Calculated properties

Formula  Symmetry  Case  expt.  Functional  Remark  Result
Pb8C6SnGe  F-43m  -  -  MACE-MPA-0 (machine-learned potential)  -  formation energy from the elements 1.21 eV/atom
ordered Hf0.75Zr0.25O2  P-4m2  -  -  PBEsol  -  length of lattice vector a 3.571 Å; unit-cell edge length c 10.34 Å
zirconium tin sulfide (ZrSnS4)  P2/m  2D form, 2-layer  -  optB86b-vdW  -  ionization potential (IP) 6.67 eV
titanium monoaluminide (TiAl)  P-6m2  W substitutional on Ti, substitution level 1/18  -  PBEsol  -  N(E) within ~0.4 eV of EF 1.040 states/eV per atom
wurtzite gallium monophosphide  -  -  GaP (F-43m): volume 20.24 Å³/atom (diffraction)  PBEsol  -  volume per atom 20.1 Å³/atom
CuPt-ordered In0.5Ga0.5P (11-20)  -  film 6.1 angstroms in thickness  -  PBE  -  electron affinity (EA) 4.68 eV
ordered Hf0.5Zr0.5S2  P21/c  -  -  PBEsol  -  length of lattice vector a 6.753 Å; b-axis length 6.259 Å; unit-cell edge length c 6.751 Å; D_calc 5.098 g/cm3; average distance from each atom to its closest neighbor 2.502 Å; cell angle beta (conventional cell) 114.7 degrees
rutile vanadium(IV) oxide (100)  -  film 6.9 angstroms in thickness  -  LDA  -  N(E) within ~0.2 eV of EF 0.455 states/eV per atom; spin polarisation near the Fermi level 73.81 %; maximum local spin moment 1.581 μ_B
PdAu  R-3m  -  -  EAM (force field)  -  volume per atom 15.8 Å³/atom
Nb4TeS3Se4  -  2D form  -  LDA  -  N(E) within ~0.4 eV of EF 0.515 states/eV per atom
half-Heusler titanium cobalt antimonide (110)  -  film 12.5 angstroms in thickness  -  r2SCAN  -  average distance from each atom to its closest neighbor 2.448 Å; z_max − z_min of the slab's atomic positions 10.77 Å; closest atom–atom distance 2.262 Å
iron diantimonide (FeSb2)  Pnnm  (010) slab, film 16.3 angstroms in thickness  -  WC  -  vacuum work function 4.70 eV
B20 MnSi  P213  neutral Mn vacancy, 32-atom cell  -  r2SCAN  -  N(E) within ~0.4 eV of EF 0.441 states/eV per atom; spin polarisation near the Fermi level -27.47 %; M_tot per cell 29.19 μ_B; maximum local spin moment 2.489 μ_B
PbGeSi4 (11-20)  P3m1  film 8.1 angstroms in thickness  -  PBE  -  average distance from each atom to its closest neighbor 2.411 Å; z_max − z_min of the slab's atomic positions 7.511 Å; closest atom–atom distance 2.314 Å
ordered Sc0.75In0.25N  R-3m  -  -  PBE  doubtful: it includes the strain energy of another functional's geometry  formation energy from the elements -1.55 eV/atom
perovskite sodium magnesium trifluoride (001)  Pnma  film 8.0 angstroms in thickness  -  r2SCAN  -  ionization potential (IP) 8.40 eV
ordered SnS1.5Se0.5  P3m1  neutral S self-interstitial, 36-atom supercell, referenced to the pure elements  -  PBE+D3(BJ)  -  energy of formation 1.04 eV
ordered W0.25Mo0.75Se2  P-6m2  neutral Se vacancy defect (site 3 of 4), 36-atom supercell, referenced to the pure elements  -  r²SCAN+D3(BJ)  -  energy of formation 3.19 eV
beta-YPS (110)  -  film 16.3 angstroms in thickness  -  HSE06@PBE  -  computed smallest valence-to-conduction band gap at the same k-point 5.895 eV
indium gallium aluminum nitride (InGaAlN3)  P21  -  -  LDA  -  computed smallest valence-to-conduction band gap at the same k-point 1.814 eV
In4Ga3AlN8  P-4  neutral Ga vacancy (site 2 of 2), 32-atom cell, from the pure elements  -  RPBE  doubtful: it includes the strain energy of another functional's geometry  energy of formation 6.63 eV
CaPd2P2  I4/mmm  (100) surface, 4.1 Å film  -  PBEsol  -  average distance from each atom to its closest neighbor 2.384 Å; z_max − z_min of the slab's atomic positions 2.207 Å; closest atom–atom distance 2.232 Å
MoGeSi  I4mm  -  -  PBEsol  -  formation energy from the elements -0.40 eV/atom
ordered Sn0.5Si0.5O2  P2  neutral O vacancy defect (site 4 of 6), supercell size: 36 atoms  -  PBEsol  -  mean radial displacement of the defect's first coordination shell (positive outward) -0.296 Å; maximum host-atom displacement 0.447 Å
magnesium lanthanum tantalum oxide (Mg2LaTaO6)  R-3  Ba substitutional on La, substitution level 1/4  -  PBEsol  -  M_tot per cell 0.998 μ_B; maximum local spin moment 0.078 μ_B
SrCa3Si8  C222  -  -  r2SCAN  -  excess enthalpy over a mechanical mixture of I41/amd SrSi2 and I41/amd CaSi2 5.305 meV/atom
ordered Ti0.5Zr0.5S2  P3m1  neutral Ti vacancy defect, supercell size: 24 atoms  -  PBE+D3(BJ)  -  mean radial displacement of the defect's first coordination shell (positive outward) -0.022 Å; maximum host-atom displacement 0.106 Å
BiSbSeTe2  R3m  -  -  LAK  -  hole conductivity effective mass (directional harmonic mean) 0.149 mₑ
ordered Mg0.5Zn0.5Se  R3m  -  -  PBE  -  computed width of the largest electronic gap close to EF 1.693 eV; computed energy gap between occupied and unoccupied states 1.693 eV
ordered Li9Si1.5Ge2.5  P3m1  -  -  PBE  -  D_calc 2.351 g/cm3; average distance from each atom to its closest neighbor 2.572 Å; length of lattice vector a 4.446 Å; unit-cell edge length c 23.62 Å; mean bond length at the Ge site for 11-fold coordination 2.785 Å; mean bond length at the Si site for 11-fold coordination 2.781 Å
cubic perovskite MgRbF3  -  -  -  PBE  -  εs 6.7
ordered MgSe0.4Te0.6  C2/m  neutral Te vacancy defect (site 2 of 2), supercell size: 40 atoms  -  mBJ  -  maximum local spin moment 0.000 μ_B